First-principles data

W3MoCu2Co10 [P4/mmm], at 7.5 GPa
functional: PBEsol
volume: 11.1 Å³ per atom

intermetallic Mn$_{3}$FeHg$_{2}$Al$_{2}$ [Fmmm, #69]
functional: r²SCAN
remark: doubtful
volume: 15.8 Å³ per atom

C7H10O5 [P21], at 1 GPa
functional: PET-MAD-S 1.6+D3(BJ) (machine-learned potential)
volume: 8.2 Å³ per atom
measured: C7H10O5 (P21) at ambient pressure: volume 8.64 Å³/atom (293 K, diffraction)

LaTlSeTe [R3m, #160]
functional: r²SCAN
volume: 35.3 Å³ per atom

ZrCo$_{2}$Sb (zirconium cobalt antimonide) [P6$_{3}$/mmc, #194]
functional: HSE12
volume: 15.1 Å³ per atom

intermetallic IrMn$_{2}$Al$_{3}$ [P4/mmm, #123]
functional: optPBE-vdW
volume: 13.2 Å³ per atom

C2Sb2O6S2 [C2/c], at 6 GPa
functional: rVV10
volume: 14.8 Å³ per atom

MAX-phase Ta$_{2}$GaC, at a pressure of 8 GPa
functional: SG4
volume: 13.5 Å³ per atom

wolframite-type InVO4 [P2/c]
functional: r²SCAN
volume: 11.0 Å³ per atom
measured: InVO4 (Cmcm): volume 13.53 Å³/atom (diffraction)

intermetallic TaRh [Pm$\bar{3}$m, #221]
functional: LAK
volume: 16.6 Å³ per atom

CaTi$_{2}$O$_{4}$ (calcium titanium oxide) [Cmcm, #63], (001) plane strained biaxially by +1%
functional: PET-MAD-S 1.6 (machine-learned potential)
volume: 10.8 Å³ per atom
measured: unstrained CaTi2O4 (Cmcm): volume 10.87 Å³/atom (diffraction)

La3TiAl2O9 [P-3m1], at 6 GPa
functional: PET-OMat-S (machine-learned potential)
volume: 11.2 Å³ per atom

Pb$_{2}$MgSnS$_{4}$ (lead magnesium tin sulfide) [R$\bar{3}$m, #166]
functional: PBEsol
volume: 23.2 Å³ per atom

ScBN2 [C2/m], -1% uniaxial strain along [100]
functional: PET-OMat-S (machine-learned potential)
volume: 9.3 Å³ per atom

C$_{6}$H$_{4}$BCl$_{3}$N$_{2}$Se [C2/m, #12], at a pressure of 6 GPa
functional: r2SCAN+D3(BJ)
volume: 11.3 Å³ per atom
measured: C6H4BCl3N2Se (C2/m) at ambient pressure: volume 14.43 Å³/atom (296 K, diffraction)

K$_{8}$NaLi$_{3}$Sb$_{4}$ (potassium sodium lithium antimonide) [Imm2, #44]
functional: PBEsol
volume: 34.3 Å³ per atom

PdIn$_{2}$Br$_{4}$Cl$_{2}$ [I4/mmm, #139], uniaxially strained by -1.5% along [001]
functional: r2SCAN-L
volume: 28.3 Å³ per atom

Cs$_{2}$SnBrCl$_{3}$I$_{2}$ [Aem2, #39]
functional: PET-OMat-S (machine-learned potential)
volume: 41.2 Å³ per atom

Ni$_{6}$Pd$_{2}$Sn$_{3}$Sb (nickel palladium tin antimonide) [Pmm2, #25], uniaxially strained by -0.5% along [001]
functional: r2SCAN+rVV10
volume: 15.9 Å³ per atom

intermetallic MnPt$_{2}$Pd$_{8}$ [C2/m, #12], antiferromagnetic order between adjacent (010) planes
functional: r²SCAN
volume: 14.9 Å³ per atom

intermetallic Nb$_{2}$NiPt [P2/m, #10], (001) plane strained biaxially by -0.75%
functional: r²SCAN
volume: 15.1 Å³ per atom

D022 VPt$_{3}$
functional: SevenNet-0 (machine-learned potential)
volume: 15.0 Å³ per atom
measured: volume 14.36 Å³/atom (diffraction)

Be$_{3}$Hg$_{2}$S$_{3}$Te$_{2}$ [I$\bar{4}$m2, #119]
functional: HSE06
volume: 21.7 Å³ per atom

intermetallic La$_{2}$CuAu$_{3}$Pb$_{4}$ [P$\bar{4}$m2, #115]
functional: r²SCAN
volume: 25.8 Å³ per atom

Rb$_{2}$TeCl$_{4}$I$_{2}$ [I4/m, #87]
functional: r²SCAN
volume: 36.3 Å³ per atom

TaTiSi$_{4}$ (tantalum titanium silicide) [P2/c, #13]
functional: PBEsol
volume: 14.0 Å³ per atom

ZrCo5 [F-43m], -1.2% uniaxial strain along [111]
functional: EAM (force field)
volume: 12.5 Å³ per atom

SrCuF$_{4}$ (strontium copper fluoride) [I4$_{1}$/a, #88]
functional: SevenNet-l3i5 (machine-learned potential)
volume: 15.0 Å³ per atom
measured: SrCuF4 (I4/mcm): volume 14.16 Å³/atom (diffraction)

V$_{2}$Co$_{4}$PtGeSi$_{4}$ [I4mm, #107], at a pressure of 5 GPa
functional: PET-OMat-S (machine-learned potential)
volume: 11.7 Å³ per atom

SrNiTeO6 [P312]
functional: HSE06
volume: 13.1 Å³ per atom

Pt2Ni3Sn4 [P3m1]
functional: r²SCAN
volume: 17.4 Å³ per atom

Sr$_{2}$CaI$_{6}$ (strontium calcium iodide) [C2/m, #12]
functional: PET-OMat-S+D3(BJ) (machine-learned potential)
volume: 43.1 Å³ per atom